Computed values

tetragonal CuFSrTe [P4/nmm] by r2SCAN+SOC => cell volume per atom 20.7 Å³ per atom
trigonal Se [P3121] by r2SCAN+rVV10 => cell volume per atom 26.9 Å³ per atom; vs experimental value: volume = 27.10 Å³/atom (diffraction)
tetragonal Al₂BInN₄ [P-42m] by PET-OMAD-S+D3(BJ) (machine-learned potential) => cell volume per atom 10.1 Å³ per atom
orthorhombic GaRe₅ [Cmmm], +3% biaxial strain in the (100) plane by HSE06 => cell volume per atom 14.9 Å³ per atom
cubic ordered CdSe₀.₂₅S₀.₇₅ [P-43m] by PBEsol => cell volume per atom 25.6 Å³ per atom
tetragonal AsInO₄ [I4₁/a] by HSE06 => cell volume per atom 10.9 Å³ per atom
rhombohedral IKO₃ by r2SCAN => cell volume per atom 17.9 Å³ per atom; vs experimental value: IKO3 (P1): volume = 17.78 Å³/atom (diffraction)
rhombohedral F₆PbZn [R-3] by optB88-vdW => cell volume per atom 13.6 Å³ per atom; vs experimental value: volume = 13.86 Å³/atom (diffraction)
orthorhombic CoIrNi₂Si₆W₂ [Fmm2] by PET-OMat-S (machine-learned potential) => cell volume per atom 14.6 Å³ per atom
trigonal ordered Zn₀.₅Hg₀.₅Te [P3m1], -1.5% biaxial strain in the (11-20) plane by r2SCAN => cell volume per atom 31.5 Å³ per atom
orthorhombic Ru₂V [Immm] by PBEsol => cell volume per atom 13.3 Å³ per atom
tetragonal In₂LaMgZn [I-4m2] by PBEsol => cell volume per atom 24.0 Å³ per atom
CsKH2I4 [I422], at 2 GPa by HSE06 => cell volume per atom 34.3 Å³ per atom
alpha-SeSn [Pnma], +0.8% uniaxial strain along [100] by LDA => cell volume per atom 25.8 Å³ per atom; vs experimental value: unstrained SeSn (Fm-3m): volume = 27.27 Å³/atom (diffraction)
orthorhombic As₂Ga₃InSb₂ [Amm2] by optB88-vdW => cell volume per atom 28.2 Å³ per atom
tetragonal Ge₂NbTiZr₂ [P-4m2] by HISS => cell volume per atom 18.1 Å³ per atom
In3GaNSb3 [R3m] by PET-MAD-S 1.6 (machine-learned potential) => cell volume per atom 28.2 Å³ per atom
monoclinic Li₂S₂Se₂SiZn [C2] by rev-vdW-DF2 => cell volume per atom 21.2 Å³ per atom
PtGaGe [F-43m] by PBEsol => cell volume per atom 17.6 Å³ per atom
Nb2VRh [P4/mmm] by PBEsol => cell volume per atom 15.4 Å³ per atom
cubic CsKRbSb [F-43m] by PET-MAD-S 1.6+D3(BJ) (machine-learned potential) => cell volume per atom 40.3 Å³ per atom
monoclinic Ag₂MnS₃SeSi [Cm] by r2SCAN => cell volume per atom 22.2 Å³ per atom
TiMoN [P4/nmm] by SevenNet-l3i5 (machine-learned potential) => cell volume per atom 11.7 Å³ per atom
monoclinic Al₂Cu₂Rh [Cm] by r2SCAN => cell volume per atom 13.0 Å³ per atom